First-principles data

crystal; symmetry; system; lab value; functional; remark; result
rhombohedral In₂Al₃As₅ (indium aluminum arsenide); No. 166; -; -; DFT (PBEsol); -; atomic volume 20 A^3/atom
cubic intermetallic CoW; No. 221; -; -; r²SCAN+SOC; not the ground state; net magnetic moment μ 1.2 Bohr magnetons per atom
triclinic intermetallic Ru₄Al₃In₉; No. 1; -; -; SevenNet-l3i5 (machine-learned potential); -; atomic volume 22 A^3/atom
rhombohedral SbSeY₂; No. 166; -; -; DFT (PBEsol); without LO-TO splitting; highest optical phonon frequency at Γ 195 cm^-1
tetragonal intermetallic Zr₅Cd; No. 123; -; -; PET-MAD-S 1.6 (machine-learned potential); -; atomic volume 23 A^3/atom
rhombohedral AcCsSeTe; No. 160; uniaxial [0001] strain of -2.4%, laterally clamped; -; PET-OMat-S (machine-learned potential); -; min. optical phonon freq. at Γ (imag. as negative) 48.73 cm^-1
trigonal Cd₆SSe₄Te; No. 156; -; -; DFT (PBEsol); -; "polycrystalline shear modulus in the Voigt-Reuss-Hill approximation 14.34 GPa; Young's modulus (Voigt–Reuss–Hill average) 39.30 GPa; c11 70.39 GPa; c12 43.44 GPa; c13 36.73 GPa; c33 80.37 GPa"
TaAu2; P63/mmc; on the lattice of TaRh2; -; r2SCAN meta-GGA; -; "average nearest-neighbour interatomic distance 2.594 Å; d_avg (Au site to first-shell neighbours) 2.808 Å"
Mg2HgZnTe4; P3m1; -; -; DFT (PBEsol); doubtful; "orientation-averaged phonon thermal conductivity at 300 K 2.236 W m-1 K-1; phonon thermal conductivity κph in the plane normal to c at 300 K 2.714 W m-1 K-1; c-axis lattice thermal conductivity at 300 K 1.280 W m-1 K-1; mean phonon thermal conductivity κph at 300 K, excluding phonon-isotope scattering 2.272 W m-1 K-1"
monoclinic KY₂NbO₆ (potassium yttrium niobium oxide); No. 12; -; -; vdW-DF3-opt1; -; atomic volume 14 A^3/atom
cubic BaCa₃Se₄ (barium calcium selenide); No. 221; -; -; DFT (PBEsol); -; incompressibility 48 GPa
SbB3P2As2; P3m1; -; -; SevenNet-l3i5 (machine-learned potential); -; min. optical phonon freq. at Γ (imag. as negative) 15.78 cm^-1
trigonal Se₃TeW₂; No. 156; (0001) in-plane biaxial strain of +1.5%; -; r²SCAN+rVV10; -; min. optical phonon freq. at Γ (imag. as negative) 21.44 cm^-1
monoclinic iodyl fluoride (IO₂F); No. 9; (010) in-plane biaxial strain of +1%; -; DD-r²SCANH; -; computed direct band gap 4.560 eV
MgHg5Se4Te2; P3m1; +1% biaxial strain in the (0001) plane; -; DFT (PBEsol); -; min. optical phonon freq. at Γ (imag. as negative) 14.96 cm^-1
PtZnAgSb; F-43m; -; -; HSE06 hybrid DFT; without LO-TO splitting; highest optical phonon frequency at Γ 115 cm^-1
monoclinic BaAg₂TiF₈ (barium silver titanium fluoride); No. 10; -; -; DFT (PBEsol); without LO-TO splitting; highest optical phonon frequency at Γ 576 cm^-1
orthorhombic intermetallic V₅Pd; No. 65; -; -; DFT (PBEsol); -; incompressibility 207 GPa
hexagonal AlC₂Nb₄P; No. 187; -; -; DFT (PBEsol); -; electron-phonon resistivity at 300 K 21 μΩ-cm
rhombohedral LN; No. 161; -; LiNbO3 (R-3): highest zone-centre phonon = 738 cm⁻¹ (powder, Raman scattering); HSE06 hybrid DFT; without LO-TO splitting; highest optical phonon frequency at Γ 915 cm^-1
monoclinic CrCuTe₄ (chromium copper telluride); No. 10; (100) in-plane biaxial strain of +1.5%; -; r2SCAN meta-GGA; -; computed band-gap energy 0.0 eV
orthorhombic CuBiHfS₄ (copper bismuth hafnium sulfide); No. 74; -; -; PET-OMat-S (machine-learned potential); -; incompressibility 63 GPa
tetragonal Sn₂Hg₂ZnS₅ (tin mercury zinc sulfide); No. 119; -; -; HSE06 hybrid DFT; -; computed band-gap energy 0.6 eV
orthorhombic InAl₄N₅ (indium aluminum nitride); No. 44; -; Al0.8In0.2N (alloy, P63mc): band gap = 4.44 eV (film, in the basal plane, 300 K, spectroscopic ellipsometry); r2SCAN meta-GGA; -; computed direct band gap 2.686 eV